Simulation summary

Calculations on Fe4N (Pm-3m) with GGA-PBE yield a DOS near E_F (about ±0.2 eV) of 1.065 states/eV per atom, a near-E_F spin polarization of -42.56 % and a largest atomic spin magnetic moment of 2.913 Bohr magnetons. In experiments on it, the ordered moment is 2.98 μB (fcc, for Fe, 300 K, one of two Fe sublattices).
Calculations on Sn₃ZnO₄ (Cmmm) with DFT-LDA yield a DOS near E_F (about ±0.2 eV) of 0.257 states/eV per atom.
Calculations on wurtzite GaSb (P63mc) with MACE-MPA-0+D3(BJ) (machine-learned potential) yield a lowest ω_opt(Γ) (< 0 if imaginary) of 44.95 cm⁻¹.
Calculations on ordered Ba₀.₅Ca₀.₅TiO₃ (P4mm) with MS2 (remark: doubtful) yield a hole effective mass m_h* harmonically averaged over directions of 1.570 m_e.
Calculations on CuPt-ordered AlGaAs2 (R3m) with GFN1-xTB (tight binding) yield a G_H of 28.96 GPa, a Young's modulus E in the Hill approximation of 75.08 GPa, a polycrystalline Poisson's ratio ν (Hill average) of 0.296, a Vickers hardness (empirical model) of 4.374 GPa, a speed of sound (longitudinal, polycrystalline) of 4.721 km/s and a polycrystalline shear wave velocity of 2.541 km/s.
With HSE, we obtain for zinc-blende cuprous bromide a calculated bandgap energy of 2.13 eV. In experiments on it, the band gap is 2.91 eV (γ, 298 K, direct).
Calculations on YMnBi₂ (I4/mmm) (+4.5% (100) biaxial strain) with MACE-MPA-0 (machine-learned potential) yield a volume per atom of 27.0 Å³/atom.
Calculations on cubic perovskite SrNbO₃ (Pm3̄m) (+2.4% (001) biaxial strain) with AM05 (remark: doubtful: it includes the strain energy of another functional's geometry) yield a strain energy per atom of 30.62 meV per atom.
Calculations on greenockite (cadmium sulphide) with r²SCAN+SOC (remark: without LO-TO splitting) yield an ω_max(Γ) of 295 cm⁻¹. Experimentally, CdS (F-43m) has a highest zone-centre phonon of 246 cm⁻¹ (film, 4.1 nm, 100 K, in situ resonant Raman).
Calculations on a nanosheet of SnPt₂S₂Te₃Se (uniaxial strain ε_xx = -2.4%, x ∥ shortest lattice vector) with r²SCAN (remark: doubtful) yield a VBM depth below vacuum of 5.44 eV.
Calculations on a nanosheet of ZrTiSnSe₆ with LAK yield an electron affinity of 5.36 eV.
With GGA-PBE, we obtain for MnFePd₆ (Fm3̄m) (-1.5% (001) biaxial strain) a net magnetization of 1.11 μ_B/atom.